## Rb2Hg7 (P-3m1)
r²SCAN results
volume: 31.4 Å³/atom

## NaIrGe (I-42m)
r²SCAN results
formation energy: -0.34 eV/atom

## LaMoN3 (R3c)
r²SCAN results
calculated least direct gap: 1.74 eV

## CsTl2HgCl5 (I4/mcm)
GGA-PBE results
volume: 33.7 Å³/atom

## RbGaH2 (Pnma)
r²SCAN results
formation energy: -0.31 eV/atom

## Li2SrPb (Fm-3m)
r2SCAN+rVV10 results
density: 5.48 g/cm³
cohesive energy: 2.58 eV/atom
states at Fermi level: 0.037 per eV per atom

## L12 LaTl3 (111) (Pm-3m)
r²SCAN results
surface energy: 0.64 J/m2

## BiMg2AlS5 (P3m1)
r²SCAN results
density: 3.80 g/cm³
energy above competing phases: 45 meV/atom
cohesive energy: 3.85 eV/atom

## Li11N4 (Pm)
r²SCAN results
formation energy: -0.37 eV/atom

## Co2O3 (C2/m)
r2SCAN+rVV10 results
formation energy: -1.27 eV/atom

## Ti2Ta3WOs4 (R-3m)
GGA-PBE results
net magnetic moment: 0.00 μB/atom

## Tl2Pt3S4 (Immm)
r2SCAN+rVV10 results
shear modulus: 19 GPa
Young's modulus: 54 GPa

## HP-KB3O5 (C2/c)
r2SCAN+rVV10 results
density: 2.77 g/cm³
energy above competing phases: -8 meV/atom
cohesive energy: 6.41 eV/atom

## defect pyrochlore CsW2O6
r²SCAN results
density: 7.18 g/cm³
energy above competing phases: 28 meV/atom
cohesive energy: 6.09 eV/atom
states at Fermi level: 0.49 per eV per atom

## RbRh3Pb2 (P6/mmm)
r²SCAN results
net magnetic moment: 0.00 μB/atom

## BiTaO4 (C2/c)
r²SCAN results
electronic permittivity by r2SCAN: 5.74

## AgMnO2 (C2/m)
r2SCAN+U results
largest atomic moment: 3.00 μB
magnetisation: 0.78 T
size of the spin polarisation at Fermi level: 92 %
lead of parallel spins over the best other order: 11 meV per magnetic atom

## Y2FeBr2 (P-3m1)
r2SCAN+rVV10 results
volume: 26.8 Å³/atom

## TiCr2 (R-3m)
r²SCAN results
net magnetic moment: 0.00 μB/atom

## TiNi6Al (P4/mmm)
GGA-PBEsol results
formation energy: -0.49 eV/atom

## MnCrO4 (P2_1/c)
r2SCAN+U results
volume: 9.4 Å³/atom
expt.: MnCrO4 (Cmcm): volume = 12.84 Å³/atom (298 K, diffraction)

## K2NiF4-type Sr2HfO4, start: r²SCAN
G0W0@r2SCAN results
least direct gap by G0W0 from r2SCAN: 6.08 eV
excess of the least direct gap over the band gap by G0W0 from r2SCAN: 0.16 eV

## MgZn4Te5 (I-4)
DD-r2SCANH with spin-orbit coupling results
excess of the least direct gap over the band gap by DD-r2SCANH: 0.00 eV

## LaPd2Ge2 (I4/mmm)
r²SCAN results
formation energy: -0.89 eV/atom

## K2Cu3(AsO4)3 (I-4)
r²SCAN results
remark: the magnetic order is undecided
largest atomic moment: 0.81 μB
magnetisation: 0.15 T
size of the spin polarisation at Fermi level: 100 %
lead of parallel spins over the best other order: 0.0 meV per magnetic atom

## Ti5NbAl3 (P63/mmc)
r²SCAN results
net magnetic moment: 0.13 μB/atom

## K2MoO4 (C2/m)
HSE results
calculated least direct gap: 6.02 eV

## EuTaO2N (P4/mmm)
r²SCAN results
formation energy: -2.60 eV/atom

## HoAl3C3 (P63/mmc)
GGA-PBE results
remark: 4f moments left out
net magnetic moment: 0.00 μB/atom

## ScHf2TiN5 (Cm)
an optimally tuned hybrid (PBE-based, with a spin-orbit correction) results
calculated excess of the least direct gap over the band gap, by the optimally tuned hybrid: 0.19 eV

## LiFeAlF6 (C2)
r2SCAN+U results
formation energy: -3.29 eV/atom

## Cr3O5 (P-1)
r2SCAN+U results
density: 4.92 g/cm³